Calculated properties

Compound; Symmetry; Case; Functional; Remark; Result; experimental value
Cs₂AlGaH₄; Pm; -; HSE06 hybrid DFT; -; atomic volume 23.4 Å^3/atom; -
Cs2WO2F4; C2/m; -; HISS; -; calculated band gap 5.09 eV; -
La₃Fe₂N₃P₂; I4/mmm; -; r2SCAN meta-GGA; -; atomic volume 15.3 Å^3/atom; -
beta-MgMoO₄; -; P atom occupying a Mg lattice site (site 2 of 2), 1 in 4; DD-r2SCANH; -; "calculated largest gap near EF 1.964 eV; calculated HOMO-LUMO energy gap ΔEHL 1.356 eV; net magnetic moment of the simulation cell (spin only) 1 μ_B; highest spin moment of any atom 0.397 μ_B"; undoped MgMoO4 (C2/m): band gap 4.97 eV (single crystal, optical absorption edge)
Ca2ScOsO6; P21/c; (010) surface, 11.2 Å film; HSE06 hybrid DFT; not the ground state; "nearest-neighbor distance averaged over all atoms 2.007 Å; slab thickness d between the centres of the outermost atoms 10.28 Å; separation of the closest pair of atoms 1.835 Å"; -
Zr8CO3; C2/m; -; HSE06 hybrid DFT; -; density of electronic states g(E) within roughly 0.4 eV on either side of the Fermi level 0.441 states/eV per atom; -
RhZn₇; Fm3̄m; neutral Zn antisite on the Rh site, 32-atom cell; r2SCAN meta-GGA; -; density of electronic states g(E) within roughly 0.4 eV on either side of the Fermi level 0.256 states/eV per atom; -
PtNiCu₃; C2; -; DFT (PBEsol); -; density of electronic states g(E) within roughly 0.4 eV on either side of the Fermi level 0.959 states/eV per atom; -
Ca₃In₁₂Sn; P4/mmm; Mg atom occupying an In lattice site (site 3 of 5), 1 in 24; optB88-vdW; -; density of electronic states g(E) within roughly 0.4 eV on either side of the Fermi level 0.489 states/eV per atom; -
Au₉In₃BiSb₂; R3; -; r2SCAN meta-GGA; -; enthalpy of formation -0.07 eV/atom; -
LaCo₂Zn₅; Immm; (010) slab, 7.2 Å film; HSE12s; doubtful; density of electronic states g(E) within roughly 0.2 eV on either side of the Fermi level 0.397 states/eV per atom; -
MgHg₂Te₃; Cc; (010) slab, 20.6 Å film; r2SCAN meta-GGA; -; calculated band gap 0.99 eV; -
IrGa₂; P6̄2m; (101̄0) slab, 6.1 Å film; DFT (PBEsol); doubtful; density of electronic states g(E) within roughly 0.2 eV on either side of the Fermi level 0.591 states/eV per atom; -
CaB2H8; P42/m; -; HSE06 hybrid DFT; -; "calculated largest gap near EF 6.514 eV; calculated HOMO-LUMO energy gap ΔEHL 6.514 eV"; -
KMgH₉C₂O₁₀; P1̄; neutral H self-interstitial, 46-atom cell, from the pure elements; r2SCAN meta-GGA; doubtful: it includes the strain energy of another functional's geometry; energy of formation 2.55 eV; -
YCuMnGe₂; I4̄m2; neutral missing Ge atom, 25-atom cell; DFT (PBEsol); -; "density of electronic states g(E) within roughly 0.4 eV on either side of the Fermi level 0.583 states/eV per atom; spin polarization near the Fermi level -20.74 %; net magnetic moment of the simulation cell (spin only) 17.18 μ_B; highest spin moment of any atom 3.478 μ_B"; -
Y₂SnC; R3̄m; -; r2SCAN meta-GGA; -; enthalpy of formation -0.71 eV/atom; -
Pt₂Au; P3̄m1; (0001) slab, 13.9 Å film; SG4; -; work function φ 5.79 eV; -
B8 AlP; -; Mg atom occupying an Al lattice site, 1 in 18; OFR2; -; density of electronic states g(E) within roughly 0.4 eV on either side of the Fermi level 0.255 states/eV per atom; -
Ta₄AlC₃ MAX phase; -; O atom occupying a C lattice site (site 2 of 2), 4.17% O; rev-vdW-DF2; -; density of electronic states g(E) within roughly 0.4 eV on either side of the Fermi level 0.334 states/eV per atom; -
CaHgBr₂; R3̄m; -; PET-OMat-S (machine-learned potential); -; "elastic tensor component C11 18.16 GPa; elastic tensor component C12 3.90 GPa; elastic tensor component C13 0.52 GPa; elastic tensor component C33 2.47 GPa; elastic tensor component C44 0.12 GPa"; -
PdCo₂Ta₄Se₁₂; -; neutral Ta antisite on the Co site in a sheet, 38-atom cell; HISS; doubtful: the moment doesn't fit the electron count, so bands are partly filled on this k-mesh; "calculated HOMO-LUMO energy gap ΔEHL 0.000 eV; net magnetic moment of the simulation cell (spin only) 1 μ_B; highest spin moment of any atom 0.852 μ_B"; -
Cu₇Al; Fm3̄m; neutral interstitial H, 32-atom cell, Al-rich; HSE06 hybrid DFT; doubtful: it includes the strain energy of another functional's geometry; energy of formation 0.44 eV; -
MnCr₃Pt₁₂; Im3̄m; -; r2SCAN meta-GGA; -; enthalpy of formation -0.38 eV/atom; -
Sn₅S₉Se; P3m1; Ge atom occupying a Sn lattice site (site 5 of 5), 1 in 15; rVV10; -; substitutional energy 0.82 eV; -
Cs3SO4F; P-43m; neutral O interstitial, 36-atom cell, from the pure elements; r2SCAN meta-GGA; -; energy of formation 3.15 eV; -
CaLaCo₄As₄; P4/mmm; (101) slab, 7.4 Å film; DFT (PBEsol); -; "density of electronic states g(E) within roughly 0.2 eV on either side of the Fermi level 0.600 states/eV per atom; highest spin moment of any atom 0.000 μ_B"; -
CaNiAsN; P4/nmm; (100) slab, 3.7 Å film; r2SCAN meta-GGA; -; "nearest-neighbor distance averaged over all atoms 2.026 Å; slab thickness d between the centres of the outermost atoms 2.190 Å; separation of the closest pair of atoms 1.797 Å"; -
CuAlTiS₄; Imma; neutral Ti antisite on the Al site, 28-atom cell; DFT-LDA; -; density of electronic states g(E) within roughly 0.4 eV on either side of the Fermi level 0.337 states/eV per atom; -
Cr₂Fe₅; I4/mmm; -; DFT (PBEsol); -; magnetization M 1.43 μB/atom; -
Sc₃As₂Te; P6₃/mmc; P atom occupying a Te lattice site, 1 in 8; DFT (PBEsol); -; density of electronic states g(E) within roughly 0.4 eV on either side of the Fermi level 0.280 states/eV per atom; -
PdNiAuIn₂; P3m1; -; HISS; -; atomic volume 17.8 Å^3/atom; -